Simulation summary

[PET-OMat-S (machine-learned potential)] PtCu₄Ti₅ [No. 123]: volume per atom = 15 Å3/atom
[r2SCAN+rVV10] C₇H₁₆F₃NO₃S [No. 2], at p = 2 GPa: volume per atom = 8 Å3/atom [experiment: C7H16F3NO3S (P-1) at ambient pressure: volume = 10.01 Å³/atom (173 K, diffraction)]
[PBEsol] InAg₂AsS₄ [No. 40]: volume per atom = 24 Å3/atom
[r²SCAN] Ti7AlN2 [Fm-3m]: volume per atom = 14 Å3/atom
[PBEsol] AlIn₄P₃Sb₂ [No. 119]: volume per atom = 28 Å3/atom
[r²SCAN] IrY₃ [No. 63], at p = 4 GPa: volume per atom = 26 Å3/atom
[PBEsol] Hf₂Ba₃O₇ [No. 139]: volume per atom = 15 Å3/atom
[BEEF-vdW] Ni₂FeTa [No. 139]: volume per atom = 13 Å3/atom
[r²SCAN] Bi₃CuAuCo [No. 164], (112̄0) in-plane biaxial strain of -1.6%: volume per atom = 22 Å3/atom
[GFN1-xTB (tight binding)] MoNb₈ [No. 139]: volume per atom = 19 Å3/atom
[rev-vdW-DF2] Bi₂SrS₄ [No. 166]: volume per atom = 26 Å3/atom
[TPSS] tetra-auricupride (CuAu), uniaxial strain ε = +0.8% along [110]: volume per atom = 15 Å3/atom [experiment: unstrained CuAu (P4/mmm): volume = 14.39 Å³/atom (diffraction)]
[CHGNet 0.3.0 (machine-learned potential)] GaY₃O₆ [No. 146]: volume per atom = 14 Å3/atom
[PET-OMat-S (machine-learned potential)] SrPb2Te3 [Immm]: volume per atom = 36 Å3/atom
[r2SCAN+D3(BJ)] C₂Cl₄N₃P [No. 63], at p = 2 GPa: volume per atom = 17 Å3/atom
[r2SCAN+D3(BJ)] C₄H₂₀B₄Cl₂N₂O₆ [No. 2]: volume per atom = 9 Å3/atom
[PBEsol] Cu₄Ni₅Ru [No. 123]: volume per atom = 11 Å3/atom
[LDA] Ti₃SnPb₂O₉ [No. 65]: volume per atom = 12 Å3/atom
[PET-MAD-S 1.6 (machine-learned potential)] Cd₆SSe₂Te₃ [No. 12]: volume per atom = 25 Å3/atom
[SevenNet-0 (machine-learned potential)] Bi₂ScLi₃ [No. 164]: volume per atom = 21 Å3/atom
[PET-OMat-S (machine-learned potential)] TaCo6Ag5 [Cmmm]: volume per atom = 14 Å3/atom
[r2SCAN+SOC] LaZn5 [F-43m]: volume per atom = 18 Å3/atom [experiment: LaZn5 (P6/mmm): volume = 18.36 Å³/atom (296 K, diffraction)]
[PBEsol] Al₄GaY₂Si [No. 38], (001) in-plane biaxial strain of -1.5%: volume per atom = 18 Å3/atom
[PBEsol] Li₄CoY₅ [No. 123]: volume per atom = 23 Å3/atom
[r²SCAN] Sn₄FeSc₂Ge₂ [No. 139]: volume per atom = 21 Å3/atom
[PBEsol] Pt9AuSn2 [P4/mmm], +2% biaxial strain in the (001) plane: volume per atom = 16 Å3/atom
[rev-vdW-DF2] TaNb2WSe8 [P-6m2]: volume per atom = 22 Å3/atom
[PBEsol] Sc4RhCu3 [P4/mmm]: volume per atom = 16 Å3/atom
[PBEsol] AuAg₂Pt₃Mg₆Ba₃ [No. 42], (010) in-plane biaxial strain of -3%: volume per atom = 23 Å3/atom
[PBEsol] Ni₂CoTiGe₂ [No. 99]: volume per atom = 13 Å3/atom
[r²SCAN] Sn3GeN2 [P63/mmc]: volume per atom = 17 Å3/atom
[PBEsol] SrAl2As2 [R-3m]: volume per atom = 24 Å3/atom